compound; space group; system; method; remark; result; lab value
2H-WSSe; P63mc; -; HSE06@PBE; -; theoretical band gap 1.22 eV; WSSe (P3m1): optical gap = 1.84 eV (film, 1 layer, photoluminescence band centre)
tetragonal Pb2CoZnO4; P4/mmm; -; PBE+U; -; magnetic moment 0.34 Bohr magnetons per atom; -
TaNbCN; Pmm2; +2% uniaxial strain along [010], other dimensions held; DFT-PBEsol; -; density of states N(E) averaged over approximately EF ± 0.2 eV 0.551 states/eV per atom; -
Ta2W2Se5Te3; P3m1; -1.5% biaxial strain in the (0001) plane; DFT-r2SCAN; doubtful: the average over energy may be far from the value at the Fermi level itself, and can even change the other way; density of states N(E) averaged over approximately EF ± 0.4 eV 0.433 states/eV per atom; -